{"formula": "ScInN2 (scandium indium nitride)", "sg": "R-3m, #166", "case": "(11-20)-oriented surface, film thickness 11.5 Å", "xc": "DFT-PBE", "surface energy σ [J/m²]": 1.94}
{"formula": "rock-salt NaBr", "case": "(001)-oriented surface, film thickness 11.9 Å", "xc": "HSE06@PBE", "ionization potential [eV]": 7.23}
{"formula": "nickeline (NiAs)", "sg": "P63/mmc", "experimental value": "volume = 14.07 Å³/atom (diffraction)", "xc": "DFT-PBEsol", "mean atomic volume [Å³ per atom]": 13.9}
{"formula": "maldonite (BiAu2)", "case": "neutral bismuth antisite on the gold site (BiAu), 24 atoms/cell", "xc": "DFT-PBE", "average outward displacement of the defect's nearest neighbors [Å]": 0.079, "maximum atomic displacement in the host lattice [Å]": 0.137}
{"formula": "MgZnSe2", "sg": "P3m1", "case": "(11-20) surface, 6.2 Å film", "xc": "revPBE+D3", "ionization potential [eV]": 5.85}
{"formula": "Ge3Si", "sg": "P3m1", "case": "(11-20) surface, 5.9 Å film, hydrogen-capped", "xc": "DFT-PBEsol", "computed band gap [eV]": 1.93}
{"formula": "SnSe2", "sg": "P6222", "case": "(10-11) surface, 10.1 Å film", "xc": "DFT-PBE", "remark": "doubtful: the cells may differ in a second way, such as a distortion that only some of them made, so their differences needn't come from the stated change", "average nearest-neighbor distance [Å]": 2.538, "slab thickness d between the centres of the outermost atoms [Å]": 7.730}
{"formula": "hexagonal Na3Sb", "xc": "DFT-PBEsol", "mh* (harmonic average over directions) [m0]": 0.191}
{"formula": "orthorhombic TiBaO3", "case": "neutral barium vacancy (VBa), -2.4% biaxial strain in the (001) plane, 30-atom supercell", "experimental value": "undoped TiBaO3 (P4mm): band gap = 3.1 eV (powder, diffuse reflectance)", "xc": "DFT-PBEsol", "remark": "doubtful: the moment doesn't fit the electron count, so bands are partly filled on this k-mesh", "computed largest eigenvalue gap in the neighborhood of the Fermi level [eV]": 2.098, "computed gap between the highest occupied and lowest unoccupied levels [eV]": 0.000}
{"formula": "RuNi7Si4 (ruthenium nickel silicide)", "sg": "C2/m, #12", "xc": "DFT-PBE", "electronic DOS in a window of about ±0.4 eV centered on the Fermi energy [states/eV per atom]": 0.463}
{"formula": "MnP-type PdSi", "sg": "Pnma", "case": "(100) surface, 8.3 Å film", "xc": "DFT-PBE", "remark": "doubtful: it includes the strain energy of another functional's geometry", "surface energy σ [J/m²]": 1.48}
{"formula": "Al5P3Sb2", "sg": "C2", "xc": "DFT-PBE", "mean atomic volume [Å³ per atom]": 24.1}
{"formula": "KLaTi2O6 (potassium lanthanum titanium oxide)", "sg": "I-42m, #121", "case": "(100)-oriented surface, film thickness 5.5 Å", "xc": "DFT (LDA)", "ionization potential [eV]": 5.24}
{"formula": "Cu-Sn compound CuSn4", "sg": "Ccce, #68", "xc": "DFT-PBEsol", "electronic DOS in a window of about ±0.4 eV centered on the Fermi energy [states/eV per atom]": 0.426}
{"formula": "Na2SeO", "sg": "P4/mmm, #123", "xc": "MACE-MPA-0 (machine-learned potential)", "E_f [eV atom⁻¹]": -0.89}
{"formula": "L12 LaPb3", "sg": "Pm-3m", "experimental value": "volume = 30.16 Å³/atom (diffraction)", "xc": "DFT-r2SCAN", "mean atomic volume [Å³ per atom]": 30.2}
{"formula": "B2 GaRu", "case": "neutral ruthenium vacancy (VRu), 32 atoms/cell", "xc": "DFT-PBEsol", "electronic DOS in a window of about ±0.4 eV centered on the Fermi energy [states/eV per atom]": 0.761}
{"formula": "Ga2AsSb", "sg": "P3m1, #156", "xc": "DFT-r2SCAN", "mean atomic volume [Å³ per atom]": 25.8}
{"formula": "Ni-Cu compound Ni2Cu3", "sg": "C2/m, #12", "xc": "r2SCAN+rVV10", "remark": "doubtful: it includes the strain energy of another functional's geometry", "E_f [eV atom⁻¹]": 0.05}
{"formula": "InGa3O6 (indium gallium oxide)", "sg": "R3, #146", "xc": "DFT-r2SCAN", "E_f [eV atom⁻¹]": -1.99}
{"formula": "Bi2Sb2Se3Te3", "sg": "C2/m, #12", "case": "two-dimensional crystal, 1L", "xc": "PBE+D3(BJ)", "cleaving energy [J/m²]": 0.44}
{"formula": "Sn3ZrS3Se5", "sg": "Pm, #6", "case": "neutral interstitial selenium (Se_i), 24 atoms/cell", "xc": "PBE+D3(BJ)", "maximum atomic displacement in the host lattice [Å]": 1.089}
{"formula": "beta-CrCsCl3", "case": "(010)-oriented surface, film thickness 7.1 Å", "xc": "DFT-PBEsol", "remark": "not the ground state", "ionization potential [eV]": 3.65}
{"formula": "Rb4VS4", "sg": "P-43m", "xc": "DFT-r2SCAN", "remark": "doubtful", "electronic DOS in a window of about ±0.4 eV centered on the Fermi energy [states/eV per atom]": 0.307, "spin polarization around the Fermi energy [%]": 100}
{"formula": "Mg3O2Se", "sg": "P-3m1, #164", "case": "(11-20)-oriented surface, film thickness 8.3 Å", "xc": "SevenNet-l3i5 (machine-learned potential)", "surface energy σ [J/m²]": 0.40}
{"formula": "Rh-Co-Pt-Al compound RhCoPtAl3", "sg": "Immm, #71", "xc": "DFT-r2SCAN", "electronic DOS in a window of about ±0.4 eV centered on the Fermi energy [states/eV per atom]": 0.336}
{"formula": "rock-salt InAs", "sg": "Fm-3m", "experimental value": "InAs (zincblende, F-43m): density = 5.67 g/cm³ (300 K)", "xc": "DFT-PBEsol", "length of lattice vector a [Å]": 5.651, "calculated density [g/cm³]": 6.985, "average nearest-neighbor distance [Å]": 2.825, "average distance from As to its 6 nearest neighbors [Å]": 2.825}
{"formula": "SnCuO2 (tin copper oxide)", "sg": "P4mm, #99", "case": "two-dimensional crystal, 2L", "xc": "DFT (LDA)", "computed band gap [eV]": 0.00}
{"formula": "Li2ClF", "sg": "P4/mmm, #123", "case": "(110)-oriented surface, film thickness 9.5 Å", "xc": "r2SCAN+D3(BJ)", "remark": "doubtful: the cells may differ in a second way, such as a distortion that only some of them made, so their differences needn't come from the stated change", "CBM depth below vacuum [eV]": 0.90}
{"formula": "BiInO3 (bismuth indium oxide)", "sg": "Pnma, #62", "case": "(100)-oriented surface, film thickness 6.1 Å", "xc": "DFT-PBEsol", "CBM depth below vacuum [eV]": 4.01}
{"formula": "Cu", "sg": "Fm-3m", "case": "(110) surface, 10.1 Å film", "experimental value": "work function = 4.7 eV (fcc, (110) face)", "xc": "PW91", "vacuum work function [eV]": 4.19}
{"formula": "Ir-Co-Ni-Al compound IrCo2NiAl4", "sg": "Pmm2, #25", "xc": "DFT-PBEsol", "electronic DOS in a window of about ±0.4 eV centered on the Fermi energy [states/eV per atom]": 0.478, "spin polarization around the Fermi energy [%]": 6.33, "maximum spin magnetic moment on a single atom [μB]": 0.346}